Calculated properties

Q: What does optB86b-vdW give for 2H-TaS<sub>2</sub>?
A: The volume is 19 Å³/atom.
In the lab, it shows a volume of 19.18 Å³/atom (diffraction).

Q: What does r2SCAN+D3 give for BiTaO<sub>4</sub> [P2<sub>1</sub>]?
A: The volume is 14 Å³/atom.
In experiments on BiTaO4 (Pnna), the volume is 13.72 Å³/atom (diffraction).

Q: What does r2SCAN meta-GGA give for RbTlWO<sub>4</sub> [C2/c]?
A: The volume is 20 Å³/atom.

Task: estimate the r2SCAN meta-GGA result for LiBi2NbO6 [R3].
Answer: volume 13 Å³/atom

Q: What does r2SCAN meta-GGA give for GaSbO4 [P-421m]?
A: The volume is 11 Å³/atom.

Task: estimate the DFT (PBEsol) result for Pd<sub>2</sub>Cu<sub>2</sub>Zn<sub>3</sub>Sn<sub>2</sub> [R-3m].
Answer: volume 16 Å³/atom

Task: estimate the r2SCAN+rVV10 result for InGaCl<sub>4</sub> [Pnna].
Answer: volume 28 Å³/atom

Q: What does r2SCAN meta-GGA give for Nb6GeAs [Pm-3]?
A: The volume is 17 Å³/atom.

Task: estimate the r2SCAN+rVV10 result for BaHfS<sub>3</sub> [I4/mcm].
Answer: volume 24 Å³/atom

Q: What does r2SCAN+rVV10 give for KSrBr3 [R-3]?
A: The volume is 38 Å³/atom.

Task: estimate the r2SCAN+rVV10 result for CsCl3 [I4/mcm].
Answer: volume 33 Å³/atom

Task: estimate the r2SCAN meta-GGA result for half-Heusler LiAlSi.
Answer: volume 17 Å³/atom
Experiment gives LiAlSi (F-43m) a volume of 17.38 Å³/atom (diffraction).

Q: What does r2SCAN+rVV10 give for K4TiWP4 [I222]?
A: The volume is 28 Å³/atom.

Task: estimate the DFT (PBE) result for MgPd2Sb [Fm-3m].
Answer: volume 18 Å³/atom

Q: What does DFT (PBEsol) give for KPb<sub>4</sub>S<sub>5</sub> [I4/m]?
A: The volume is 26 Å³/atom.

Q: What does HSE06 hybrid DFT give for PbS [P63/mmc]?
A: The volume is 27 Å³/atom.
In experiments on PbS (Fm-3m), the volume is 25.86 Å³/atom (120 K, diffraction).

Task: estimate the r2SCAN meta-GGA result for Ta<sub>2</sub>N<sub>3</sub> [P-4m2].
Answer: volume 10 Å³/atom

Q: What does r2SCAN+rVV10 give for Rb<sub>2</sub>SnBr<sub>2</sub>Cl<sub>2</sub> [I4/mmm]?
A: The volume is 37 Å³/atom.

Q: What does DFT (PBEsol) give for TiNbRu<sub>2</sub> [Pm-3m]?
A: The volume is 15 Å³/atom.

Task: estimate the r2SCAN meta-GGA result for FeP4 [C2/c].
Answer: volume 15 Å³/atom
Measurements on FeP4 (C2221) find a volume of 14.13 Å³/atom (diffraction).

Task: estimate the r2SCAN meta-GGA result for ZrCuGe [I4/mmm].
Answer: volume 16 Å³/atom

Task: estimate the r2SCAN meta-GGA result for LiBiTe<sub>2</sub> [Fdd2].
Answer: volume 31 Å³/atom

Task: estimate the HSE06 hybrid DFT result for CaBe<sub>2</sub>P<sub>2</sub> [P-3m1].
Answer: volume 16 Å³/atom

Q: What does r2SCAN meta-GGA give for Y4OsBr4 [C2/c]?
A: The volume is 29 Å³/atom.

Task: estimate the DFT (PBE) result for SrTaH<sub>3</sub> [Pm-3m].
Answer: volume 12 Å³/atom

Q: What does r2SCAN meta-GGA give for OsGe<sub>2</sub> [C2/m]?
A: The volume is 16 Å³/atom.

Task: estimate the HSE06 hybrid DFT result for Ba<sub>2</sub>PtO [I4/mcm].
Answer: volume 26 Å³/atom

Q: What does r2SCAN+rVV10 give for ThCuBeSi<sub>2</sub> [I-4m2]?
A: The volume is 16 Å³/atom.

Q: What does HSE06 hybrid DFT give for Cs<sub>2</sub>SiF<sub>6</sub> [Fm-3m]?
A: The volume is 20 Å³/atom.
When it is measured, the volume is 19.52 Å³/atom (diffraction).

Q: What does r2SCAN meta-GGA give for filled skutterudite BaIr<sub>4</sub>As<sub>12</sub>?
A: The volume is 19 Å³/atom.

Q: What does r2SCAN meta-GGA give for AcPb<sub>2</sub>Bi [P4/mmm]?
A: The volume is 33 Å³/atom.

Q: What does r2SCAN meta-GGA give for K<sub>3</sub>NbSe<sub>4</sub> [I-43m]?
A: The volume is 33 Å³/atom.